Computed values

With TM, we obtain for tetragonal URuGa<sub>5</sub> (space group P4/mmm) (remark: not the ground state) an electronic DOS in a window of about ±0.2 eV centered on the Fermi energy of 0.752 states/eV per atom, a near-E<sub>F</sub> spin polarization of 18.05 % and a largest atomic spin magnetic moment of 1.721 μ_B.
With vdW-DF-cx, we obtain for trigonal Nb<sub>2</sub>ZrSeTe<sub>5</sub> (space group P3m1) (+1.2% (0001) biaxial strain) an electronic DOS in a window of about ±0.2 eV centered on the Fermi energy of 0.680 states/eV per atom.
Calculations on cubic NbV<sub>4</sub>Ni (space group F-43m) with r2SCAN+rVV10 yield an electronic DOS in a window of about ±0.2 eV centered on the Fermi energy of 1.347 states/eV per atom.
Calculations on orthorhombic In<sub>3</sub>PAs<sub>2</sub> (space group Immm) with LDA yield an electronic DOS in a window of about ±0.2 eV centered on the Fermi energy of 0.532 states/eV per atom.
Calculations on tetragonal Si<sub>5</sub>C<sub>3</sub> (space group P-4m2) (at 3 GPa) with HSE06 (remark: doubtful) yield an electronic DOS in a window of about ±0.2 eV centered on the Fermi energy of 0.159 states/eV per atom.
With SCAN, we obtain for tetragonal Hf<sub>2</sub>Ir<sub>2</sub>Zn (space group P4/mbm) an electronic DOS in a window of about ±0.2 eV centered on the Fermi energy of 0.607 states/eV per atom.
Calculations on 1T-NbSe<sub>2</sub> (space group P-3m1) (under +3% shear between [0001] and [11-20]) with r2SCAN+D3(BJ) yield an electronic DOS in a window of about ±0.2 eV centered on the Fermi energy of 0.591 states/eV per atom, a ⟨v<sub>F</sub>⟩ of 4.618 10⁵ m/s, a total energy per atom referenced to zero strain of 1.111 meV per atom and a shear stress τ of 0.540 GPa.
Calculations on cubic HfPdRuGa (space group F-43m) (same cell size and shape as HfPdNiGa) with PBEsol yield an electronic DOS in a window of about ±0.2 eV centered on the Fermi energy of 0.633 states/eV per atom, a ⟨v<sub>F</sub>⟩ of 4.196 10⁵ m/s, a C11 of 207.6 GPa, a C12 of 245.3 GPa and a C44 of 91.38 GPa.
With PBEsol, we obtain for hexagonal TaNiGa (space group P-62m) (+2% (0001) biaxial strain) an electronic DOS in a window of about ±0.2 eV centered on the Fermi energy of 0.539 states/eV per atom, a total energy per atom referenced to zero strain of 7.113 meV per atom and a mean in-plane stress (negative in compression) of 3.736 GPa.
With r2SCAN+rVV10+SOC, we obtain for tetragonal MoB (space group I4<sub>1</sub>/amd) (ε = +3% along [001], all other strain components zero) an electronic DOS in a window of about ±0.2 eV centered on the Fermi energy of 0.335 states/eV per atom.
Calculations on tetragonal InY<sub>2</sub>Pd<sub>3</sub> (space group P4/mmm) with HSE06 (remark: doubtful: the k-mesh, or the interpolation on it, may be too coarse) yield an electronic DOS in a window of about ±0.2 eV centered on the Fermi energy of 0.442 states/eV per atom.
Calculations on tetragonal Pd<sub>6</sub>AuPt (space group P4/mmm) with WC yield an electronic DOS in a window of about ±0.2 eV centered on the Fermi energy of 1.871 states/eV per atom.
With v2-sregTM, we obtain for α-MoB<sub>2</sub> (space group P6/mmm) (+0.5% uniaxial strain parallel to [1-100]) an electronic DOS in a window of about ±0.2 eV centered on the Fermi energy of 0.498 states/eV per atom and a ⟨v<sub>F</sub>⟩ of 6.419 10⁵ m/s.
With WC, we obtain for trigonal Au<sub>5</sub>In<sub>2</sub>Bi<sub>2</sub> (space group P-3m1) an electronic DOS in a window of about ±0.2 eV centered on the Fermi energy of 0.426 states/eV per atom.
Calculations on 2H-NbS<sub>2</sub> (-2% uniaxial strain parallel to [11-20]) with rev-vdW-DF2 yield an electronic DOS in a window of about ±0.2 eV centered on the Fermi energy of 0.874 states/eV per atom, a total energy per atom referenced to zero strain of 4.102 meV per atom and a uniaxial stress (tension positive) of -3.440 GPa.
Calculations on NbAg5Zn4 (space group P4/mmm) with HSEsol yield an electronic DOS in a window of about ±0.2 eV centered on the Fermi energy of 0.329 states/eV per atom.
With HSE06, we obtain for hexagonal RhCo<sub>5</sub> (space group P-62m) an electronic DOS in a window of about ±0.2 eV centered on the Fermi energy of 0.285 states/eV per atom, a near-E<sub>F</sub> spin polarization of -14.77 % and a largest atomic spin magnetic moment of 2.166 μ_B.
With LDA (VWN), we obtain for tetragonal Sc<sub>2</sub>TiCu (space group P4/mmm) (-1.5% uniaxial strain parallel to [001]) an electronic DOS in a window of about ±0.2 eV centered on the Fermi energy of 1.192 states/eV per atom and a ⟨v<sub>F</sub>⟩ of 2.371 10⁵ m/s.
Calculations on LaCuPO (space group R-3m) with PBEsol yield an electronic DOS in a window of about ±0.2 eV centered on the Fermi energy of 0.472 states/eV per atom.
Calculations on Mn3Co4Ga (space group P4/mmm) with BLYP yield an electronic DOS in a window of about ±0.2 eV centered on the Fermi energy of 0.692 states/eV per atom, a near-E<sub>F</sub> spin polarization of 85.75 % and a largest atomic spin magnetic moment of 2.786 μ_B.
With WC, we obtain for TiWAl6 (space group C2/m) an electronic DOS in a window of about ±0.2 eV centered on the Fermi energy of 0.237 states/eV per atom.
With r2SCAN+rVV10, we obtain for LuFe2CoC (space group P4/mmm) an electronic DOS in a window of about ±0.2 eV centered on the Fermi energy of 0.853 states/eV per atom, a near-E<sub>F</sub> spin polarization of -47.67 % and a largest atomic spin magnetic moment of 2.462 μ_B.
Calculations on cubic Laves phase ZrFe<sub>2</sub> with mBEEF yield an electronic DOS in a window of about ±0.2 eV centered on the Fermi energy of 0.615 states/eV per atom, a near-E<sub>F</sub> spin polarization of -8.26 % and a largest atomic spin magnetic moment of 2.352 μ_B. Experiment gives it an ordered moment of 2.11 μB (for Fe, leaving out a diffuse negative magnetisation, at 4.2 K, by polarised neutron diffraction, on a single crystal).
With OFR2, we obtain for YMgAl4 (space group F-43m) (on the lattice of CaMgAl4) an electronic DOS in a window of about ±0.2 eV centered on the Fermi energy of 0.674 states/eV per atom.
Calculations on monoclinic Ta<sub>2</sub>IrAl<sub>5</sub> (space group C2/m) (ε = +3.6% along [010], all other strain components zero) with HSE06 yield an electronic DOS in a window of about ±0.2 eV centered on the Fermi energy of 0.424 states/eV per atom, a total energy per atom referenced to zero strain of 17.28 meV per atom and a uniaxial stress (tension positive) of 9.153 GPa.
Calculations on hexagonal CdTe (space group P6<sub>3</sub>/mmc) (at 4 GPa) with r2SCAN (remark: doubtful) yield an electronic DOS in a window of about ±0.2 eV centered on the Fermi energy of 0.233 states/eV per atom.
Calculations on hexagonal Ca<sub>2</sub>In (space group P-62m) with WC (remark: doubtful) yield an electronic DOS in a window of about ±0.2 eV centered on the Fermi energy of 0.574 states/eV per atom.
Calculations on V3Mo3Si2 (space group R32) (+3.6% shear strain between [1-100] and [0001]) with PBEsol yield an electronic DOS in a window of about ±0.2 eV centered on the Fermi energy of 0.406 states/eV per atom, a total energy per atom referenced to zero strain of 7.790 meV per atom and a shear stress τ of 5.219 GPa.
With LDA, we obtain for Zr3AlO (space group Cmcm) (+1.5% biaxial strain in the (001) plane, other dimensions held) an electronic DOS in a window of about ±0.2 eV centered on the Fermi energy of 0.592 states/eV per atom.
With PBEsol+SOC, we obtain for trigonal CoIr (space group P3m1) an electronic DOS in a window of about ±0.2 eV centered on the Fermi energy of 1.088 states/eV per atom, a largest atomic spin magnetic moment of 1.588 μ_B and a maximum magnitude of the site-projected orbital moment of 0.087 μ_B.
With LDA, we obtain for trigonal Pt<sub>3</sub>Pd<sub>2</sub>Cu (space group P-3m1) (at 6 GPa) an electronic DOS in a window of about ±0.2 eV centered on the Fermi energy of 1.423 states/eV per atom.
Calculations on hexagonal Ba<sub>6</sub>CdBiSb (space group P-6) with vdW-DF yield an electronic DOS in a window of about ±0.2 eV centered on the Fermi energy of 0.509 states/eV per atom.